First-principles data

Ge2SbBiO5 [P3m1] / rev-vdW-DF2 / cell volume per atom 15.5 A^3/atom
rock-salt AgBr [Fm-3m], at 2 GPa / GFN1-xTB (tight binding) / cell volume per atom 24.3 A^3/atom; vs lab value: AgBr (Fm-3m) at ambient pressure: volume 24.04 Å³/atom (diffraction)
MoCrC2Te2 [P2/m] / DFT (PBE) / calculated energy band gap 0.00 eV
Al3P2As [Cc] / RPBE (remark: doubtful) / effective mass of electrons 0.33 m_0
CuInBi [I4mm] / DFT (LDA) (remark: doubtful) / electronic density of states near the Fermi level (within about 0.2 eV) 0.407 states/eV per atom / ⟨vF⟩ 8.581 10⁵ m/s
ordered W0.5Mo0.5Al5 [P312], under 8 GPa / DFT (PBE) / cell volume per atom 14.5 A^3/atom
ordered NiGe0.5Si0.5 [Pmn21], uniaxially strained by -0.75% along [001] / DFT (PBEsol) / maximum distance from Ni to its first-shell neighbors 2.827 angstrom / average lateral strain 0.246 %
AlCu [P4/nmm], in the unit cell of NiCu / DFT (PBE) / electronic density of states near the Fermi level (within about 0.2 eV) 0.338 states/eV per atom / ⟨vF⟩ 8.377 10⁵ m/s / Drude ħω_p (rms average over x, y and z) 8.505 eV / ħω_p,ab 9.065 eV / ħω_p,c 7.259 eV / product of resistivity and electron mean free path, averaged over directions 6.911 10⁻¹⁶ Ω m²
κ-Fe3AlC [Pm-3m] / DFT (PBE) / electronic density of states near the Fermi level (within about 0.2 eV) 0.999 states/eV per atom / spin polarisation in the vicinity of the Fermi level -48.71 % / highest spin moment of any atom 1.011 μB
ordered Sn0.5Ge0.5S2 [P3m1] / DFT (r2SCAN) (remark: doubtful) / hole conductivity effective mass (directional harmonic mean) 1.328 m_0
Pt2Pd2GeSi3 [Pm] / SevenNet-0 (machine-learned potential) (remark: without LO-TO splitting) / highest Γ-point phonon frequency 320 1/cm
Sn2SiGeO8 [Pmmm], (001) plane strained biaxially by -1% / DFT (PBEsol) / cell volume per atom 10.3 A^3/atom
NiAs-type CrTe / PET-OMat-S (machine-learned potential) / cell volume per atom 23.3 A^3/atom; vs lab value: volume 21.31 Å³/atom (diffraction)
ordered Sn1.5Ge1.5N4 [Pm] / PET-MAD-S 1.6 (machine-learned potential) / polycrystalline shear modulus in the Voigt-Reuss-Hill approximation 45.19 GPa / VRH-averaged elastic modulus E 119.2 GPa
CdAl4O7 [C2/c], +2.4% uniaxial strain along [100], other dimensions held / PET-OMAD-S (machine-learned potential) / E_strained − E_unstrained 3.978 meV per atom / stress along the uniaxial loading direction (positive for tension) 4.288 GPa
FeCo7 [P4/mmm] / DFT (r2SCAN) (remark: doubtful: it includes the strain energy of another functional's geometry) / formation enthalpy -0.03 eV atom⁻¹